Calculated properties

DFT-PBEsol gives BaPdSb (space group P-6m2) (on the lattice of BaPdAs) a near-Fermi-level density of states (DOS, window half-width ≈ 0.2 eV) of 0.602 states/eV per atom, a mean Fermi velocity ⟨vF⟩ of 4.704 10⁵ m/s, an unscreened plasma energy averaged over polarisation directions of 4.487 eV, an in-plane Drude plasma frequency of 5.375 eV, a Drude plasma energy ħω_p along the c axis of 1.615 eV and a mean ρ0 × λ over crystal directions of 16.82 10⁻¹⁶ Ω m².

HISS+SOC gives NbMoSe3Te (space group P3m1) a near-Fermi-level density of states (DOS, window half-width ≈ 0.2 eV) of 0.365 states/eV per atom.

DFT-r2SCAN predicts that ScPd2AgGa2 (space group P-3m1) has a near-Fermi-level density of states (DOS, window half-width ≈ 0.2 eV) of 0.404 states/eV per atom.

SCAN gives iron monoboride (FeB) (space group P-6m2) (+0.75% biaxial strain in the (11-20) plane) a near-Fermi-level density of states (DOS, window half-width ≈ 0.2 eV) of 0.400 states/eV per atom, a mean Fermi velocity ⟨vF⟩ of 3.956 10⁵ m/s, a total energy per atom referenced to zero strain of 2.088 meV atom⁻¹ and a ⟨σ∥⟩ (tension positive) of 4.776 GPa.

r2SCAN+SOC predicts that TiMoSi2C4 (space group P3m1) has a near-Fermi-level density of states (DOS, window half-width ≈ 0.2 eV) of 0.226 states/eV per atom.

WC gives AuInSe2 (space group R3m) (on the lattice of TlInSe2) a near-Fermi-level density of states (DOS, window half-width ≈ 0.2 eV) of 0.334 states/eV per atom and a mean Fermi velocity ⟨vF⟩ of 4.740 10⁵ m/s.

WC gives ScSbSe (space group P4/nmm) (+4.5% uniaxial strain along [001]) a near-Fermi-level density of states (DOS, window half-width ≈ 0.2 eV) of 0.441 states/eV per atom.

DFT (LDA) gives Hf2S2SeTe (space group P3m1) (on the lattice of Ti2S2SeTe) a near-Fermi-level density of states (DOS, window half-width ≈ 0.2 eV) of 0.299 states/eV per atom.

DFT-r2SCAN predicts that Cr2Mn (space group Cmcm) (+1.6% biaxial strain in the (010) plane, other dimensions held) has a near-Fermi-level density of states (DOS, window half-width ≈ 0.2 eV) of 1.108 states/eV per atom, a total energy per atom referenced to zero strain of 11.22 meV atom⁻¹ and a ⟨σ∥⟩ (tension positive) of 9.718 GPa.

DFT-PBEsol predicts that CV2 (space group P-3m1) (+3.6% shear strain between [0001] and [1-100]) has a near-Fermi-level density of states (DOS, window half-width ≈ 0.2 eV) of 0.536 states/eV per atom, a mean Fermi velocity ⟨vF⟩ of 2.451 10⁵ m/s, a total energy per atom referenced to zero strain of 0.784 meV atom⁻¹ and a shear stress of 0.036 GPa.

r2SCAN+SOC gives Ga2Al2AsBi3 (space group P3m1) (on the lattice of Ga2Al2AsSb3) a near-Fermi-level density of states (DOS, window half-width ≈ 0.2 eV) of 0.056 states/eV per atom.

DFT-PBEsol predicts that V3Ag (space group Cmmm) has a near-Fermi-level density of states (DOS, window half-width ≈ 0.2 eV) of 1.097 states/eV per atom, a mean Fermi velocity ⟨vF⟩ of 2.760 10⁵ m/s, a Hill shear modulus of 49.79 GPa, a Hill Young's modulus EH of 136.4 GPa, a Hill-averaged Poisson ratio of 0.370 and a polycrystalline P-wave velocity of 5.569 km/s.

DFT-r2SCAN predicts that PtCu2In (space group I-4m2) has a near-Fermi-level density of states (DOS, window half-width ≈ 0.2 eV) of 0.316 states/eV per atom, a mean Fermi velocity ⟨vF⟩ of 8.954 10⁵ m/s, an unscreened plasma energy averaged over polarisation directions of 7.046 eV, an in-plane Drude plasma frequency of 6.319 eV, a Drude plasma energy ħω_p along the c axis of 8.312 eV and a mean ρ0 × λ over crystal directions of 9.745 10⁻¹⁶ Ω m².

rev-vdW-DF2 gives NbRuGe (space group P-6m2) a near-Fermi-level density of states (DOS, window half-width ≈ 0.2 eV) of 0.522 states/eV per atom, a mean Fermi velocity ⟨vF⟩ of 5.505 10⁵ m/s, a Hill shear modulus of 82.69 GPa, a Hill Young's modulus EH of 219.1 GPa, an elastic modulus C11 of 368.9 GPa and an elastic modulus C12 of 208.5 GPa.

r2SCAN+rVV10 predicts that 1T-titanium disulfide (+2.4% shear strain between [1-100] and [11-20]) has a near-Fermi-level density of states (DOS, window half-width ≈ 0.2 eV) of 0.071 states/eV per atom, a total energy per atom referenced to zero strain of 2.147 meV atom⁻¹ and a shear stress of 1.475 GPa.

DFT-PBEsol predicts that ZrVAl2 (space group I4/mmm) (on the lattice of TiVAl2) has a near-Fermi-level density of states (DOS, window half-width ≈ 0.2 eV) of 0.605 states/eV per atom, a mean Fermi velocity ⟨vF⟩ of 3.939 10⁵ m/s, an unscreened plasma energy averaged over polarisation directions of 4.765 eV, an in-plane Drude plasma frequency of 4.638 eV, a Drude plasma energy ħω_p along the c axis of 5.009 eV and a mean ρ0 × λ over crystal directions of 10.42 10⁻¹⁶ Ω m².

r2SCAN+D3(BJ) gives Ba2ZnSbO6 (space group Fm-3m) a near-Fermi-level density of states (DOS, window half-width ≈ 0.2 eV) of 0.961 states/eV per atom.

MS-PBEl predicts that NiCu2Sn2 (space group P-6m2) (+2.4% shear strain between [1-100] and [0001]) has a near-Fermi-level density of states (DOS, window half-width ≈ 0.2 eV) of 0.254 states/eV per atom.

DFT-r2SCAN predicts that L10 NiPt (space group P4/mmm) has a near-Fermi-level density of states (DOS, window half-width ≈ 0.2 eV) of 1.018 states/eV per atom, a mean Fermi velocity ⟨vF⟩ of 4.144 10⁵ m/s, a spin polarization near the Fermi level of -62.90 % and a largest local spin magnetic moment μ_spin of 0.956 μ_B. In the lab, Ni0.5Pt0.5 (alloy, Fm-3m) shows an ordered moment of 0.28 μB (for Ni, magnetic diffuse neutron scattering).

DFT-PBEsol predicts that In3Bi2 (space group P-3m1) (on the lattice of In3Sb2) has a near-Fermi-level density of states (DOS, window half-width ≈ 0.2 eV) of 0.378 states/eV per atom.

SOGGA predicts that AlB2-type chromium diboride (+2.25% biaxial strain in the (11-20) plane) has a near-Fermi-level density of states (DOS, window half-width ≈ 0.2 eV) of 0.881 states/eV per atom, a mean Fermi velocity ⟨vF⟩ of 2.591 10⁵ m/s, a spin polarization near the Fermi level of 57.74 %, a largest local spin magnetic moment μ_spin of 0.654 μ_B, a total energy per atom referenced to zero strain of 11.69 meV atom⁻¹ and a ⟨σ∥⟩ (tension positive) of 10.77 GPa. Experimentally, unstrained CrB2 (hexagonal C32 (AlB2-type), P6/mmm) has an ordered moment of 0.5 μB (single crystal, for Cr, neutron scattering).

OFR2 predicts that TaNb3SbN3 (space group Cm) has a near-Fermi-level density of states (DOS, window half-width ≈ 0.2 eV) of 0.273 states/eV per atom.

DFT-PBEsol gives Ga4NP2Sb (space group R3m) a near-Fermi-level density of states (DOS, window half-width ≈ 0.2 eV) of 0.161 states/eV per atom.

WC predicts that AgAuIn2 (space group Amm2) (on the lattice of AgZnIn2) has a near-Fermi-level density of states (DOS, window half-width ≈ 0.2 eV) of 0.348 states/eV per atom.